Formula; Space group; System; Functional; Remark; Highest optical phonon frequency at Γ [cm-1]; measured
NaLaZr2O6; Cm, monoclinic; -; LDA; without LO-TO splitting; 778; -
FeCoF4; Cmmm, orthorhombic; ε = -2.4% along [010], all other strain components zero; PBE; "doubtful; without LO-TO splitting"; 459; -
CaCdF4; P4/mmm; +1.6% biaxial strain in the (100) plane; PBE; without LO-TO splitting; 366; -
Al2AsSb; P3m1, trigonal; -; PBE; without LO-TO splitting; 345; -
InAl3Sb4; R3m, rhombohedral; -; PET-OMAD-S (machine-learned potential); without LO-TO splitting; 323; -
MgScAgTl; F-43m, cubic; -; PET-OMat-S (machine-learned potential); without LO-TO splitting; 195; -
MoSSe; P-6m2; -2.4% uniaxial strain along [1-100]; PBE+D3(BJ); without LO-TO splitting; 460; MoSSe (P3m1): highest zone-centre phonon = 442 cm⁻¹ (film, 1 layer, 10 K, Raman)
Cr2Ga; I4/mmm, tetragonal; -; PBEsol; without LO-TO splitting; 368; -
antifluorite Mg2Ge; -; cell parameters taken from Mg2Si; PBEsol; without LO-TO splitting; 260; -
CaZnO2; R3m, rhombohedral; -; SevenNet-l3i5 (machine-learned potential); without LO-TO splitting; 516; -
SnO; -; nanosheet; LDA; without LO-TO splitting; 540; -
AuMn; Pm-3m; -; WC; "not the ground state; without LO-TO splitting"; 173; -